{"formula": "monoclinic PbSnO₃", "sg": "C2/c, #15", "xc": "DD-RSH-CAM", "calculated widest DOS gap near the Fermi level E_F [eV]": 3.576, "calculated electronic gap between occupied and empty levels [eV]": 3.576, "observed": "PbSnO3 (Fd-3m): band gap = 2.8 eV (powder, UV-vis diffuse reflectance)"}
{"formula": "orthorhombic MgLa₂O₄", "sg": "Cmce, #64", "case": "Ga replacing Mg, sublattice concentration 1/4", "xc": "rev-vdW-DF2", "calculated widest DOS gap near the Fermi level E_F [eV]": 2.409, "calculated electronic gap between occupied and empty levels [eV]": 0.000}
{"formula": "orthorhombic K₂CuVS₄", "sg": "Fddd, #70", "case": "P replacing S, sublattice concentration 1/16", "xc": "HSE06 hybrid DFT", "calculated widest DOS gap near the Fermi level E_F [eV]": 1.125, "calculated electronic gap between occupied and empty levels [eV]": 1.125, "net spin magnetisation per cell [μ_B]": 1, "highest spin magnetic moment among all atomic sites [μ_B]": 0.343}
{"formula": "wurtz-stannite AgCd₂GaS₄", "case": "Ni replacing Ga, sublattice concentration 1/4", "xc": "HSE06 hybrid DFT", "calculated widest DOS gap near the Fermi level E_F [eV]": 1.204, "calculated electronic gap between occupied and empty levels [eV]": 1.204, "net spin magnetisation per cell [μ_B]": 3, "highest spin magnetic moment among all atomic sites [μ_B]": 1.706, "observed": "undoped AgCd2GaS4 (Pmn21): band gap = 2.28 eV (single crystal, 297 K, optical absorption edge)"}
{"formula": "orthorhombic ScInN₂", "sg": "Pmc2₁, #26", "case": "Zr replacing Sc, sublattice concentration 1/8", "xc": "HSE06 hybrid DFT", "calculated widest DOS gap near the Fermi level E_F [eV]": 2.562, "calculated electronic gap between occupied and empty levels [eV]": 0.000}
{"formula": "monoclinic Ga₃Al₄PAs₆", "sg": "Cm, #8", "case": "neutral Al-on-Ga antisite (next to 2 As and 2 P), 28-site supercell", "xc": "HSE06 hybrid DFT", "calculated widest DOS gap near the Fermi level E_F [eV]": 2.111, "calculated electronic gap between occupied and empty levels [eV]": 2.111}
{"formula": "cubic K₂HfTeO₆", "sg": "Fm3̄m, #225", "case": "Nb replacing Hf, sublattice concentration 1/4", "xc": "HSE06 hybrid DFT", "calculated widest DOS gap near the Fermi level E_F [eV]": 3.040, "calculated electronic gap between occupied and empty levels [eV]": 0.000}
{"formula": "trigonal RbKCd₂As₂", "sg": "P3̄m1, #164", "case": "neutral K-on-Rb antisite, 24-site supercell", "xc": "HSE12", "calculated widest DOS gap near the Fermi level E_F [eV]": 0.720, "calculated electronic gap between occupied and empty levels [eV]": 0.720}